Calculated properties

Calculations on Pb2ZrSnO6 [P4mm] with r²SCAN yield a calculated smallest direct gap of 3.030 eV. With HSE, we obtain for CdZnSnO4 [Pmma] a calculated smallest direct gap of 2.040 eV. With LDA, we obtain for Hf2ZrS6 [#12] ((001) in-plane biaxial strain of -0.5%) a calculated smallest direct gap of 0.838 eV. Measurements on GaAlO3 (alloy, R-3c) find a band gap of 6.45 eV (film, XPS energy-loss onset). With HSE06@PBE, we obtain for monoclinic GaAlO3 a calculated smallest direct gap of 5.375 eV. With r²SCAN, we obtain for a free-standing 2D crystal of HfZrSe6 (in-plane ε_xx = ε_yy = +1%) a calculated smallest direct gap of 0.970 eV. Calculations on CdZn3S2Se2 [P3m1] (+1.2% uniaxial strain along [1-100]) with r2SCAN0 yield a calculated smallest direct gap of 2.733 eV. Measurements on unstrained NaF (NaCl structure, Fm-3m) find a band gap of 12.0 eV (approximate value). With WC+SOC, we obtain for sodium fluoride [#225] (fixed AgF cell) a calculated smallest direct gap of 5.231 eV. With r²SCAN, we obtain for ScAlN2 [#156] (fixed GaAlN2 cell) a calculated smallest direct gap of 3.178 eV. Calculations on SiGe [#25] (+2.4% biaxial (001) strain at constant perpendicular cell length) with GFN1-xTB (tight binding) yield a calculated smallest direct gap of 0.321 eV. Calculations on Al3NP2 [#156] with B3LYP yield a calculated smallest direct gap of 1.461 eV. Calculations on HfTi3O8 [#12] (shear strain of +1.5% between the [100] and [010] directions) with GGA-PBEsol yield a calculated smallest direct gap of 1.933 eV. With HSE06@PBE, we obtain for SZO [#140] (fixed BaZrO3 cell) a calculated smallest direct gap of 5.304 eV. With GGA-PBEsol, we obtain for Al5As2Sb3 [#119] (+1.5% biaxial (001) strain at constant perpendicular cell length) a calculated smallest direct gap of 0.692 eV. Calculations on a free-standing 2D crystal of aluminum nitride with r2SCAN+D3(BJ)-ATM yield a calculated smallest direct gap of 4.162 eV. In experiments on unstrained CuNbO3 (C2/m), the smallest direct gap is 2.09 eV (powder, diffuse reflectance). With HSE, we obtain for CuNbO3 [#167] (+2% biaxial (0001) strain at constant perpendicular cell length) a calculated smallest direct gap of 1.368 eV. Calculations on Sc2GaN3 [#187] (ordering with P3m1 symmetry, 33% of pairs unlike) with HSE03 yield a calculated smallest direct gap of 1.760 eV. With PBE0@PBE, we obtain for Li6NbAsO8 [#3] (+3% uniaxial deformation along [010]) a calculated smallest direct gap of 6.065 eV. Experiment gives Cu2O (Pn-3m) a band gap of 2.0 eV (bulk). Calculations on cuprite (copper(I) oxide) with GW (G0W0@PBE) (remark: doubtful: the result may have an error that comes from the set-up or the analysis) yield a calculated smallest direct gap of 0.803 eV. With HSE06@PBE, we obtain for W4SSe7 [#6] a calculated smallest direct gap of 1.521 eV. Calculations on HgCd2S2Se [#156] (fixed HgZn2S2Se cell) with r2SCAN+D3(BJ) yield a calculated smallest direct gap of 0.850 eV. With PBE+D3(BJ), we obtain for CdZnS2 [#156] a calculated smallest direct gap of 1.570 eV. Experiment gives CdZnSe2 (alloy, F-43m) a band gap of 2.1 eV (experimental value quoted from Adachi's 2009 compilation). Calculations on CdZnSe2 [P3m1] with HSE yield a calculated smallest direct gap of 1.320 eV. Calculations on a free-standing 2D crystal of GeBi2Te4 (in-plane ε_xx = ε_yy = +3%) with r²SCAN yield a calculated smallest direct gap of 0.514 eV. Calculations on MgZn5STe5 [#156] with r²SCAN yield a calculated smallest direct gap of 1.075 eV. With GGA-PBE, we obtain for a free-standing 2D crystal of ScGe2SbS5 (in-plane ε_xx = ε_yy = +2%) a calculated smallest direct gap of 0.864 eV. In the lab, MgO (Fm-3m) shows a band gap of 7.8 eV (direct). With HSE, we obtain for magnesia [#186] a calculated smallest direct gap of 5.060 eV. With HSE06@PBE, we obtain for Sn2Ge2Se3Te [#6] (+1.6% uniaxial deformation along [010]) a calculated smallest direct gap of 0.876 eV. With PBE0@PBE, we obtain for In2GaAlO6 [#187] a calculated smallest direct gap of 4.480 eV. With PBE0@PBE, we obtain for cesium lead triiodide [#127] ((001) in-plane biaxial strain of +2%) a calculated smallest direct gap of 2.937 eV. With r²SCAN, we obtain for CsKH6GeO6 [R3] a calculated smallest direct gap of 4.672 eV. With GGA-PBE, we obtain for Hf3ZrO8 [#1] a calculated smallest direct gap of 4.394 eV. With GGA-PBEsol, we obtain for a free-standing 2D crystal of germanium monosulfide (fixed GeSe cell) a calculated smallest direct gap of 1.765 eV.